Simulation summary

Q: What does DFT (r2SCAN) give for Na4NdPu3S8 [R-3m]?
A: The Pu–S nearest-neighbor distance is 2.81 angstrom, the Nd–S nearest-neighbor distance is 2.84 angstrom and the Na–S nearest-neighbor distance is 2.93 angstrom.

Q: What does DFT (r2SCAN) give for lanthanum nickel silicide (La₃Ni₃Si₇) [Amm2]?
A: The average Bader charge of La is 1.47 e, the average Bader charge of Ni is -0.74 e and the average Bader charge of Si is -0.31 e.

Q: What does r²SCAN+rVV10 give for CsTb2Ag3Te5 [Cmcm]?
A: The electron density-of-states effective mass is 0.75 m0, the NC (300 K) is 1.6e+19 per cm³, the E_CB2 − E_CB1 is 0.00 eV, the effective mass (holes) is 0.38 m0, the valence-band density-of-states effective mass is 0.49 m0 and the effective density of states for holes at room temperature is 8.5e+18 per cm³.

Q: What does DFT (r2SCAN) give for manganese indium chromium sulfide (MnInCr₄S₈) [F4̄3m]?
A: The m(Mn) is -4.08 μ_B and the m(Cr) is 2.86 μ_B.

Task: estimate the DFT (r2SCAN) result for the La-Ni-Ru compound La₆Ni₂Ru [P2₁/c].
Answer: number of electrons in occupied 4d states per Ru atom 7.4 and band center ε_4d − EF of occupied Ru states -2.29 eV

When AgHgPS4 (Pc) is measured, the band gap is 2.63 eV (optical band gap).
Task: estimate the hybrid DFT (HSE06) result for AgHgPS₄ [Pc].
Answer: calculated electronic band gap 2.53 eV

Q: What does DFT (r2SCAN) give for the V-Co-Ga compound VCo₄Ga₅ [P4/mmm]?
A: The average Bader charge of V is 0.64 e, the average Bader charge of Co is -0.33 e and the average Bader charge of Ga is 0.14 e.

Q: What does DFT (r2SCAN) give for the Zr-Pd-Pt compound Zr₂Pd₃Pt₄ [C2/m]?
A: The lightness in the CIE L*a*b* color space is 79, the CIE a* is 1, the b* value is 2 and the C* (CIELAB color) is 2.

Q: What does DFT (r2SCAN) give for MnPd4Al3 [R-3m]?
A: The imaginary part of the dielectric constant due to interband transitions at 3 eV is 6.4 and the imaginary part of the dielectric constant due to interband transitions at 5 eV is 7.2.

Task: estimate the hybrid DFT (HSE06) result for PbReO4I [Pmn21].
Answer: calculated minimum vertical gap between the valence and conduction bands 3.05 eV, calculated band gap including spin-orbit coupling 2.45 eV and calculated SOC-corrected minimum direct gap 2.56 eV

Q: What does r²SCAN+rVV10 give for HgPSeS₂ [P1̄]?
A: The CB effective mass me* at 20° from the a* direction is 0.30 m0, the me* at 19° from the (010) plane normal is 0.47 m0 and the electron effective mass at 16° from the c axis is 1.2 m0.

Task: estimate the r²SCAN+rVV10 result for Sr3CeS7 [Imm2].
Answer: number of electrons in occupied 5d states per Ce atom 2.2, number of electrons in occupied 4f states per Ce atom 1.0, occupied Ce 4f band center relative to the valence band maximum -0.92 eV, number of electrons in occupied 3p states per S atom 4.8 and occupied S 3p band center relative to the valence band maximum -2.10 eV